Calculated properties

Task: estimate the mBEEF result for marcasite FeS2 (P = 2 GPa).
Answer: cell volume per atom 13 Å³ per atom
When FeS2 (Pnnm) at ambient pressure is measured, the volume is 13.61 Å³/atom (diffraction).